DFT results

| crystal | symmetry | system | measured | functional | result |
|---|---|---|---|---|---|
| NaLiSiF6 | P312, no. 149 | - | - | r2SCANh | calculated band gap 10.04 eV |
| (C2H8N)2(Br2)Br2 | C2/m, no. 12 | - | - | r2SCAN+D4 | V/N 12.0 Å3/atom |
| α-Fe2O3 | R-3c | element: Fe | - | PBEsol+U+V (U and V by linear response) | largest magnetic moment on any atom calculated with PBEsol+U+V 3.80 μ_B |
| gold(I) chloride (AuCl) | Cmcm, no. 63 | - | - | rev-vdW-DF2 | V/N 25.0 Å3/atom |
| LiNbO3-type magnesium metastannate | - | - | - | r2SCAN meta-GGA | density 5.70 g/cc; E_hull (compound itself excluded from the hull) 6 meV/atom; crystal binding energy relative to isolated atoms 5.01 eV/atom |
| Sr2ZrSiO6 | Fm-3m | - | - | r2SCAN meta-GGA | V/N 11.7 Å3/atom |
| MnFeO4 | Cmmm, no. 65 | - | - | r2SCAN+U | largest local moment 3.56 μ_B; J_s 0.00 T; Fermi-level spin polarization magnitude 0.0 %; energy advantage of parallel spin alignment over the best alternative arrangement -13.4 meV per magnetic atom |
| Sr3MgNb2O9 | P-3c1 | - | - | r2SCAN meta-GGA | total magnetic moment per atom 0.00 μ_B/atom |
| rubidium hexafluorotantalate (RbTaF6) | R-3, no. 148 | - | - | HSE06 hybrid DFT | V/N 17.9 Å3/atom |
| CsTlBiBr5 | Ima2, no. 46 | - | - | r2SCAN+rVV10 | V/N 34.8 Å3/atom |
| La2Co3Ga | R-3m, no. 166 | - | - | r2SCAN meta-GGA | density 7.91 g/cc; E_hull (compound itself excluded from the hull) 182 meV/atom; crystal binding energy relative to isolated atoms 4.22 eV/atom; density of states at the Fermi level 0.64 per eV per atom |
| Mn2FeCrO6 | R3, no. 146 | - | - | r2SCAN meta-GGA | largest local moment 3.78 μ_B; J_s 0.00 T; energy advantage of parallel spin alignment over the best alternative arrangement -165 meV per magnetic atom |
| CoICl | Cc, no. 9 | - | - | r2SCAN+rVV10 | calculated E_g^dir 1.64 eV |
| LaRhAl4Si2 | P4/mmm, no. 123 | - | - | r2SCAN meta-GGA | calculated band gap 0.00 eV |
| barium telluride (BaTe) | P6_3/mmc, no. 194 | - | BaTe (Fm-3m): density = 5.13 g/cm³ (298 K), cohesive energy = 707 kJ/mol (heats of formation) | DFT (PBE) | density 5.00 g/cc; E_hull (compound itself excluded from the hull) 33 meV/atom; crystal binding energy relative to isolated atoms 3.94 eV/atom |
| FeH2B2O5 | Cm, no. 8 | - | - | r2SCAN+U | total magnetic moment per atom 0.00 μ_B/atom |
| BePO3F | R3, no. 146 | - | - | r2SCAN meta-GGA | ε(0) 2.8 |
| sodium tetrafluoroborate (NaBF4) | I-42m, no. 121 | - | NaBF4 (Cmcm): volume = 12.11 Å³/atom (diffraction) | r2SCAN meta-GGA | V/N 11.5 Å3/atom |
| ZrBBi | P-3m1, no. 164 | - | - | r2SCAN+rVV10 | V/N 19.3 Å3/atom |
| NaAcHg2 | Fm-3m | no spin | - | r2SCAN meta-GGA | density 9.37 g/cc; crystal binding energy relative to isolated atoms 1.83 eV/atom; density of states at the Fermi level 0.533 per eV per atom |
| Ba2TiPoO6 | R-3, no. 148 | - | - | r2SCANh | formation energy -2.66 eV/atom |
| CrOCl | I4/m | - | - | r2SCAN+rVV10 | largest local moment 2.36 μ_B; J_s 0.78 T; energy advantage of parallel spin alignment over the best alternative arrangement 5.8 meV per magnetic atom |
| CoNi2H2 | Immm, no. 71 | - | - | r2SCAN meta-GGA | density 8.07 g/cc; crystal binding energy relative to isolated atoms 3.68 eV/atom; density of states at the Fermi level 0.505 per eV per atom |
| RbLaHf2O6 | P4/mmm, no. 123 | - | - | r2SCAN+rVV10 | total magnetic moment per atom 0.00 μ_B/atom |
| Cs3TlMo2O8 | P-3m1, no. 164 | - | - | r2SCAN meta-GGA | r2SCAN high-frequency relative permittivity 2.98 |
| VWO4 | Cmmm, no. 65 | - | - | r2SCAN+U | total magnetic moment per atom 0.50 μ_B/atom |
| Li4Cd5Se4S3 | I-4m2, no. 119 | non-spin-polarized | - | r2SCAN meta-GGA | modulus of rigidity (G) 19 GPa; elastic modulus 51 GPa |
| LiCAF (LiCaAlF6) | P312, no. 149 | - | - | r2SCANh | total magnetic moment per atom 0.00 μ_B/atom |
| GaGe2Sb | Pmn2_1, no. 31 | - | - | r2SCAN meta-GGA | formation energy -0.08 eV/atom |
| Mn4Al | P41212 | transition: Néel | - | r2SCAN meta-GGA | energy of the disordered local moment (DLM) state above the ordered state 123 meV per spin; fraction of the local moment magnitude retained in the spin-disordered state 100 %; pressure change on spin disordering 1.2 GPa |
| potassium aurate (KAuO2) | Cmcm, no. 63 | - | KAuO2 (Pmmm): density = 7.06 g/cm³ (X-ray powder diffraction) | r2SCAN+rVV10 | density 6.81 g/cc; E_hull (compound itself excluded from the hull) 26 meV/atom; crystal binding energy relative to isolated atoms 3.53 eV/atom |
| Co2B2O5 | C2 | - | - | r2SCAN+U | density 3.01 g/cc; E_hull (compound itself excluded from the hull) 138 meV/atom |